First-principles data

r2SCAN gives TlInBi [Imm2] a cell volume per atom of 31 Å³/atom.
r2SCAN+rVV10 predicts that monoclinic ScTaS4 [#3] has a cell volume per atom of 21 Å³/atom.
PBEsol, at 300 K with vibrations predicts that hexagonal YbH2 [#189] has a vibrationally corrected PBEsol equilibrium volume at 300 K of 10.85 Å³/atom. When YbH2 (Fm-3m) is measured, the volume is 12.08 Å³/atom (diffraction).
r2SCAN+D3 gives triclinic (HF)3(NF3) [#1] a density of 1.86 g/cc and an energy relative to competing phases of 16 meV per atom.
r2SCAN+rVV10 gives monoclinic Ti6C3O4 [#12] (wavelength: 633, thickness: 10) a minimum plasma energy over polarizations of 2.24 eV, a reflectance R at λ = 633 nm of 38 %, a localized surface plasmon resonance quality factor −ε1/ε2 at 633 nm of 0.00, a color coordinate L* of 65, a color coordinate a* of 1 and a color coordinate b* of 16.
r2SCAN, of the electrons alone, at long wavelengths predicts that triclinic TaWO5(ClO2) [#2] has a linear birefringence of 0.365 and a refr. index of 2.127.
r2SCAN predicts that La2Lu3Pd2Ag2 [I4mm] has a cell volume per atom of 24 Å³/atom.
r2SCAN+D4 predicts that orthorhombic Te2SO7 [#31] has a density of 4.61 g/cc and an energy relative to competing phases of -47 meV per atom. Measurements on it find a density of 4.61 g/cm³ (calculated from X-ray cell).
r2SCAN+rVV10 gives cubic Ba2PtTe [#225] a ΔHf of -1.3 eV/atom.
HSE06 predicts that monoclinic LiMnBr4 [#14] has a theoretical E_gap of 1.1 eV.
r2SCAN predicts that rhombohedral KSiBH6 [#160] has a ΔHf of -0.2 eV/atom.
HSE06 gives monoclinic LiCaFeAs2 [#14] a theoretical direct band gap of 1.23 eV and a density of 4.02 g/cc.
r2SCAN+rVV10 predicts that tetragonal Zr2RhIrBi2 [#122] has a cell volume per atom of 22 Å³/atom.
r2SCAN predicts that cubic Mg2PdHg [#225] has a width of the photon-energy interval showing hyperbolic behaviour of 0.00 eV, a C* of 5, a color coordinate L* of 92, a color coordinate a* of -4, a color coordinate b* of 3 and a minimum plasma energy over polarizations of 7.94 eV.
r2SCAN+rVV10, averaged at 300 K gives tetragonal Tl2CdGeTe4 [#121] an average effective mass of holes of 0.45 m_e.
r2SCAN gives orthorhombic NbIrGe [#62] a cell volume per atom of 16 Å³/atom. As measured, it has a volume of 15.52 Å³/atom (diffraction).
r2SCAN gives triclinic ThGeP2N6 [#1] (window: 770 1250) a frequency of the strongest IR mode between 770 and 1250 cm⁻¹ of 925 cm⁻¹, an integrated intensity of the strongest infrared band in the 770–1250 cm⁻¹ region of 1597 km/mol per formula unit, a volume-normalized sum of IR mode intensities from 770 to 1250 cm⁻¹ of 56.13 km/mol per Å³, a fraction of the full-spectrum IR intensity in the strongest line between 770 and 1250 cm⁻¹ of 13 % and a maximum phonon frequency ω_max at the Gamma point (no NAC) of 1030 cm⁻¹.
Boltzmann equation in PET-MAD, on a structure that the potential relaxed and DFT didn't predicts that orthorhombic Ga2S3 [#44] (temperature: 300) has an off-diagonal fraction κOD/κL at 300 K (phonon Boltzmann transport, MLFF) of 0.0 %, a fraction of the scattering of heat-carrying phonons arising from four-phonon (4ph) processes at 300 K in a Boltzmann transport calculation with a machine learning interatomic potential (MLIP) of 9 % and a phonon mean free path at 50% cumulative lattice thermal conductivity at 300 K (BTE, machine-learning potential) of 70.1 nm.
r2SCAN predicts that orthorhombic KLiO [#64] has a cell volume per atom of 15 Å³/atom.
HSE06 predicts that tetragonal AgFeS2 [#122] has a theoretical direct band gap of 2.10 eV.
r2SCAN gives tetragonal CaZnGeH [#129] a ΔHf of -0.4 eV/atom.
r2SCAN gives hexagonal Nb2V3Ga [#194] a magnetization M of 0.0 μ_B/atom.
time-dependent LDA predicts that monoclinic LiBeCl3 [#12] has a main EELS peak energy (TDDFT) of 21.0 eV.
r2SCAN predicts that LaNi2Si [R-3m] has a theoretical E_gap of 0.0 eV.